According to DFT (r2SCAN), antifluorite sodium monoxide has an E_f of -1.35 eV atom⁻¹. Measurements on Na2O (Fm-3m) find a formation enthalpy of -414.22 kJ/mol (298.15 K).
According to DFT (PBE), InAgSi₂O₆ (space group I4̄2m) (under 12 GPa pressure) has a lattice constant a of 4.999 angstrom, a unit cell dimension c of 7.262 angstrom, a ρ_calc of 6.860 g/cc, a mean nearest-neighbour (NN) spacing of 1.907 angstrom, a shortest Si–neighbor distance in the first coordination shell of 1.815 angstrom and a distance from silicon to the furthest atom in its first coordination sphere of 1.816 angstrom.
According to DFT (PBEsol), Ni4In5Ga3 (space group P-43m) (on the lattice of Pt4In5Ga3) (remark: doubtful) has an electronic density of states near the Fermi level (within about 0.4 eV) of 0.483 states/eV per atom.
According to PET-OMAD-S (machine-learned potential), PdAu₂In₃ (space group Cmmm) ((100) plane strained biaxially by -1%) (remark: doubtful: it relaxed to a cell whose proportions differ from the given one's by over 8%) has a mean atomic volume of 20.3 A^3/atom.
At the RPBE level, CTi₃O₈ (space group P3m1) shows an electron effective mass m* of 1.33 m_e.
At the DFT (PBEsol) level, GeSiO₄ (space group C2) (under 3 GPa pressure) shows a calculated smallest direct gap of 4.371 eV.
At the DFT (PBEsol) level, AgInBi₂O₇ (space group I4̄m2) (under 2.5 GPa pressure) shows a calculated electronic band gap of 0.00 eV.
According to PET-OMAD-S (machine-learned potential), SiGe₅N₈ (space group Pm) ((001) plane strained biaxially by +1%) has a mean atomic volume of 12.2 A^3/atom.
According to optB86b-vdW, Ge4S2SeTe (space group Pm) has an E_f of -0.28 eV atom⁻¹.
According to HSE03, WV₃O₈ (space group Cmmm) has a largest local magnetic moment (spin contribution) of 1.378 Bohr magnetons.
At the PBE+U level, Ba₃InFeO₆ (space group R3̄c) shows a mean atomic volume of 16.2 A^3/atom.
According to DFT (PBEsol), triiron tetraoxide (space group Fd3̄m) (remark: not the ground state) has an electronic density of states near the Fermi level (within about 0.4 eV) of 0.856 states/eV per atom, an electron spin polarization in an energy window around E_F of -93.59 % and a largest local magnetic moment (spin contribution) of 3.059 Bohr magnetons. As measured, it has an ordered moment of 3.82 μB (single crystal, for Fe, 298 K, A (tetrahedral) site, 1.2% Ti, room temperature uncertain).
According to DFT (PBEsol), KLaHf₂O₆ (space group I4̄2m) (+1.5% strain applied along the [001] axis) has a mean atomic volume of 13.5 A^3/atom.
At the DFT (r2SCAN) level, calcium carbonate (space group Ama2) shows an E_f of -2.41 eV atom⁻¹. Measurements on CaCO3 (marble (calcite), R-3c) find a formation enthalpy of -1207 kJ/mol (298 K).
According to DFT (PBEsol), In₄PSb₃ (space group Pmm2) (+1.2% strain applied along the [001] axis) has a lattice constant a of 4.483 angstrom, a b of 8.988 angstrom, a unit cell dimension c of 6.404 angstrom, a ρ_calc of 5.505 g/cc, a mean nearest-neighbour (NN) spacing of 2.693 angstrom and a shortest Sb–neighbor distance in the first coordination shell of 2.795 angstrom.
According to PBE+D3(BJ), Mo2S3Te (space group P3m1) (-0.75% uniaxial strain along [0001]) has a lowest zone-centre optic mode frequency (negative when imaginary) of 36.54 1/cm.
At the HSE06@PBE level, elpasolite Cs2LiYCl6 (space group Fm-3m) shows a calculated smallest direct gap of 6.560 eV. Experiment gives it a band gap of 7.5 eV (estimate from optical spectroscopy).
At the HSE06@PBE level, HfSSe (space group P3̄m1) shows a calculated electronic band gap of 1.36 eV.
At the SevenNet-l3i5 (machine-learned potential) level, La₆ZnSiC₂ (space group P4/mmm) shows a modulus of rigidity (Hill average) of 25.24 GPa, a modulus of elasticity (Hill average) of 66.54 GPa, a c11 of 105.8 GPa, a c12 of 34.83 GPa, a c13 of 39.53 GPa and a c33 of 110.2 GPa.
At the CHGNet 0.3.0 (machine-learned potential) level, NaGdGa₆ (space group P4/mmm) ((110) plane strained biaxially by -3%) shows an energy relative to the unstrained structure of 3.531 meV atom⁻¹ and a half-trace of the in-plane stress tensor (compression negative) of -1.012 GPa.
At the DFT (PBE) level, ZrNbN2 (space group Imma) (remark: doubtful: it includes the strain energy of another functional's geometry) shows a ΔE vs. P4/mmm order of -11.93 meV atom⁻¹.
According to DFT (PBEsol), In₃GaN₄ (space group Cm) (remark: without LO-TO splitting) has a maximum zone-center phonon frequency (no LO-TO splitting) of 617 1/cm.
At the DFT (PBEsol) level, HfSn₃O₈ (space group Pmmm) (ε_biax = +4.5% in the (010) plane, all other strains zero) shows a lowest zone-centre optic mode frequency (negative when imaginary) of 62.91 1/cm.
At the DFT (PBE) level, Pb2SrZr3O9 (space group P4/mmm) (remark: doubtful) shows a hole effective mass (harmonic mean over directions) of 1.610 m_e.
At the GFN1-xTB (tight binding) level, W₃NbS₅Se₃ (space group P3m1) (remark: doubtful: it relaxed to a cell whose proportions differ from the given one's by over 8%) shows an electronic density of states near the Fermi level (within about 0.4 eV) of 0.319 states/eV per atom.
According to DFT (PBEsol), Sn₂Pb₃Ge₅ (space group I4̄m2) has an E_f of 0.19 eV atom⁻¹.
According to rev-vdW-DF2, W2SeTe3 (space group P3m1) (-4.5% uniaxial strain along [1-100], other dimensions held) has a mean nearest-neighbour (NN) spacing of 2.647 angstrom, a shortest Te–neighbor distance in the first coordination shell of 2.699 angstrom and a distance from tellurium to the furthest atom in its first coordination sphere of 2.732 angstrom.
According to DFT (PBEsol), rhombohedral tetraaluminium tricarbide ((112̄0) plane strained biaxially by +1.5%) has a mean atomic volume of 11.7 A^3/atom. Experimentally, unstrained Al4C3 (R-3m) has a volume of 11.42 Å³/atom (diffraction).
At the DFT (PBEsol) level, Cd₅Sn (space group R32) (ε_biax = +2% in the (0001) plane, all other strains zero) shows a mean nearest-neighbour (NN) spacing of 3.091 angstrom, a shortest Sn–neighbor distance in the first coordination shell of 3.118 angstrom and a distance from tin to the furthest atom in its first coordination sphere of 3.260 angstrom.
At the r²SCAN+D3(BJ) level, In₄S₃Se₃ (space group P2/m) ((001) plane strained biaxially by +1.5%) shows a distance from indium to the furthest atom in its first coordination sphere of 2.934 angstrom and a strain along the (001) plane normal of -1.166 %.
At the DFT (PBE) level, OsSnO (space group Pmn2₁) ((001) plane strained biaxially by -1.2%) (remark: doubtful: the gap is so narrow that the bands may be crossed or inverted) shows a calculated electronic band gap of 0.09 eV.
According to hybrid DFT (HSE06), Al₂PAs (space group F4̄3m) (remark: doubtful: it includes the strain energy of another functional's geometry) has a ΔE vs. R3m order of -0.003 meV atom⁻¹.